Simulation summary

AgInCl4 (C2/m), sheet, 2 layers by PBE+D3(BJ) -> theoretical E_gap 1.91 eV
SiAs, sheet by vdW-DF-cx -> theoretical E_gap 1.73 eV
Sr4Ca4SnGe3 (Pm) by RPBE+D3 -> theoretical E_gap 0.41 eV
Cu3Au-type ZnPt3, (111) slab, 4.5 Å thick by PBE -> theoretical E_gap 0.00 eV
VSnO4 (Cmmm) by HSE06 -> theoretical E_gap 2.72 eV
ScAlN2 (P-6m2), (11-20) surface, 7.0 Å film by HSE06 -> theoretical E_gap 2.07 eV
La2B4O8BrCl (P1) by HSE06@PBE -> theoretical E_gap 6.63 eV
TiGeSi2N4O2 (P1) by HSE03 -> theoretical E_gap 3.87 eV
Cs2PdPt2Se4 (Fmmm) by HSE06@PBE -> theoretical E_gap 1.69 eV
InAlN2 (P3m1) by r²SCANh -> theoretical E_gap 2.18 eV; vs experiment: Al0.5In0.5N (alloy, wurtzite, P63mc): optical gap 2.56 eV (film, sputtered on sapphire, degenerate n-type 10^20-10^21 cm-3, Burstein-Moss shifted)
MgZn2O3 (Imm2), (010) surface, 14.5 Å film by HSE06@PBE -> theoretical E_gap 3.37 eV; vs experiment: MgZn2O3 (alloy, P63mc): band gap 3.99 eV (film, optical transmission)
CaFCl (P3m1), 2D form, 1L by HSE06@PBE -> theoretical E_gap 5.19 eV